Computed values

Sc3S2 (R-3m, no. 166), -4.5% biaxial strain in the (10-10) plane by r2SCAN -> calculated band gap 0.0 eV
TiNb2Mn3 (P4/mmm, no. 123), +3.6% uniaxial strain along [001] by MS1 -> calculated band gap 0.0 eV
Y3ScO6 (R3, no. 146) by LDA -> calculated band gap 4.5 eV
Ge (P43212), +3% biaxial strain in the (100) plane by revPBE0 -> calculated band gap 1.3 eV
V2Ru3 (I4/mmm) by PBEsol -> calculated band gap 0.0 eV
fergusonite LuTaO4 (C2/c, no. 15), +1% biaxial strain in the (001) plane by HSE06 -> calculated band gap 5.7 eV
Sr2UCu2S5 (C2/m, no. 12) by PBEsol+SOC -> calculated band gap 0.0 eV
SrMoW5S8 (P1, no. 1), at 10 GPa by PBEsol -> calculated band gap 0.0 eV
C36H30Se6 (P-1, no. 2) by PBE0-1/3 -> calculated band gap 2.9 eV
D022 VAl3 (I4/mmm, no. 139), +2% biaxial strain in the (110) plane, other dimensions held by HSE06 -> calculated band gap 0.0 eV
PtNi4 (I4/m, no. 87) by PBEsol -> calculated band gap 0.0 eV
Ca2Ga2O5 (Ima2, no. 46), -1% biaxial strain in the (001) plane by GW (G₀W₀@HSE06) -> calculated band gap 5.0 eV
Au7Li (I4/mmm, no. 139), on the lattice of Au7Cu by HSE06 -> calculated band gap 0.0 eV
Hf2Pt2GaBi (Cm, no. 8) by HSE06 -> calculated band gap 1.2 eV
ScCu2GeP (I4mm, no. 107), on the lattice of YCu2GeP by HSE06 -> calculated band gap 0.0 eV
TiNbSn2As2 (P4mm, no. 99) by PBEsol -> calculated band gap 0.0 eV
Co3PtSe4S4 (C2/m) by rVV10 -> calculated band gap 0.0 eV
SrAl2ZrO6 (R32, no. 155) by GW (G₀W₀@r²SCAN) -> calculated band gap 5.4 eV
PtS (P42/m, no. 84), +2% biaxial strain in the (100) plane by OFR2 (remark: doubtful: the gap is so narrow that the bands may be crossed or inverted) -> calculated band gap 0.1 eV [experimental value: unstrained PtS (P42/mmc): optical gap 0.8 eV (300 K, direct)]
Lu3Sb2Te (P63/mmc) by PBEsol -> calculated band gap 0.0 eV
Ga3AlN4 (P3m1, no. 156), -1.6% uniaxial strain along [0001] by HSE06@PBE -> calculated band gap 3.7 eV [experimental value: Ga3AlN4 (alloy, P63mc): band gap 3.95 eV (film, 106 nm, 300 K, spectroscopic ellipsometry)]
CaZrN2 (R-3m, no. 166) by GW (G₀W₀@HSE06) -> calculated band gap 1.5 eV
orthorhombic KAlO2, +1.6% biaxial strain in the (001) plane, other dimensions held by HSE06 -> calculated band gap 5.6 eV
Be2Ge2PSbAs2 (P1, no. 1), P1 order with 67% unlike pairs by N12-SX (remark: doubtful: a label or description may not fit the structure that was computed) -> calculated band gap 1.0 eV